| Crystal | Symmetry | System | Theory | Remark | Result | experiment |
|---|---|---|---|---|---|---|
| Cr4F2Ir2O9 | C2/m | - | PBE+U | - | magnetic moment 0.61 Bohr magnetons per atom | - |
| SeZn | P63/mmc | - | DFT (LDA) | - | average volume per atom 17.9 Å3/atom | SeZn (F-43m): volume 22.55 Å³/atom (diffraction) |
| AlBNSb | P3m1 | - | rev-vdW-DF2 | without LO-TO splitting | highest phonon wavenumber at q = 0 (without LO–TO splitting) 831 cm⁻¹ | - |
| O2Sn | P42/nmc | - | rigid-ion Morse (force field) | doubtful: the cell is unstable against strain in DFT | C11 322.9 GPa; C12 210.8 GPa; C13 23.70 GPa; C33 170.5 GPa; C44 -14.40 GPa | - |
| Au3P | P-3m1 | - | SevenNet-l3i5 (machine-learned potential) | - | heat of formation 0.19 eV per atom | - |
| PSi | - | two-dimensional structure, biaxial strain ε∥ = -2% | DFT-r2SCAN | doubtful | electron band mass 0.84 m_e | - |
| Au3CdNiSe4 | P-43m | lattice fixed to that of Ag3CdNiSe4 | DFT-PBE | - | average nearest-neighbor distance 2.561 Å; mean distance d_avg of the 4 nearest atoms from the Au site 2.599 Å | - |
| Te2Zr | - | two-dimensional structure, +1% uniaxial strain along the shortest lattice vector | CHGNet 0.3.0 (machine-learned potential) | - | frequency of the lowest Γ-point optical mode (negative values denote imaginary frequencies) 68.31 cm⁻¹ | - |
| NbS2 | - | two-dimensional structure | DFT-PBEsol | - | vacuum work function 5.35 eV | - |
| Co | Fm-3m | - | DFT-PBEsol | - | density of states at the Fermi energy 1.180 states/eV per atom; mean carrier speed at the Fermi energy 3.755 10⁵ m/s; electron spin polarization in an energy window around EF -74.88 %; Hill shear modulus 112.2 GPa; VRH-averaged elastic modulus E 291.1 GPa; C11 327.6 GPa | Young's modulus 199.7 GPa (β (fcc), 298 K), C11 225 GPa (298 K); Co (hcp, P63/mmc): shear modulus 75.8 GPa |
| BaPbZr2O6 | Pmm2 | +1.5% biaxial strain in the (100) plane | DFT-r2SCAN | doubtful | orientationally averaged effective hole mass (harmonic average) 1.596 m_e | - |
| CoFe | Cmmm | +0.5% [001] uniaxial strain | MEAM (force field) | - | average volume per atom 11.4 Å3/atom | unstrained CoFe (Pm-3m): volume 11.66 Å³/atom (diffraction) |
| O2Ti-II | - | ε_biax = -0.5% in the (010) plane | Buckingham (force field) | - | strain energy 0.574 meV/atom; mean in-plane stress σ∥ (positive = tensile) -1.863 GPa | - |
| MoS4W | P-6m2 | - | PBE+D3(BJ) | - | average volume per atom 17.3 Å3/atom | - |
| C5Co4Fe7Mo6 | C2/m | - | DFT-PBE | - | average volume per atom 10.7 Å3/atom | - |
| BiCdClO2 | P21/m | -0.5% [001] uniaxial strain | PBE+D3(BJ) | - | maximum first-shell Cl–neighbour separation r_max 2.535 Å; mean transverse strain ε_trans 0.197 % | - |
| wurtzite BN | - | +1.5% [0001] uniaxial strain | DFT-r2SCAN | - | electron band mass 0.41 m_e | - |
| GePd4Si3 | Pm | - | PET-OMat-S (machine-learned potential) | - | heat of formation -0.50 eV per atom | - |
| Ge3Si2Sn | C222 | ε_biax = +2% in the (001) plane | HSE06@PBE | - | calculated smallest valence-to-conduction band gap at the same k-point 0.676 eV | - |
| AgCuIn | P3m1 | - | MACE-MPA-0 (machine-learned potential) | - | C44 18.31 GPa; Poisson's ratio (Voigt–Reuss–Hill average) 0.414; longitudinal acoustic velocity (polycrystalline average) 3.179 km/s; polycrystalline shear wave velocity 1.217 km/s; elastic-constant Debye temperature TD 155.8 K | - |
| AuGaTe2 | P3m1 | ε_biax = -1% in the (0001) plane | PET-MAD-S 1.6 (machine-learned potential) | - | strain energy 1.905 meV/atom; mean in-plane stress σ∥ (positive = tensile) -0.968 GPa | - |
| Ge5Si4Sn | I-4 | +0.5% [001] uniaxial strain | DFT-r2SCAN | - | mean transverse strain ε_trans -0.133 % | - |
| CuPb2Zr | P4/nmm | ε_biax = +2.4% in the (001) plane | DFT-PBEsol | doubtful | strain energy 10.07 meV/atom | - |
| AlInO3 | R-3c | - | DFT-PBE | - | average volume per atom 10.3 Å3/atom | - |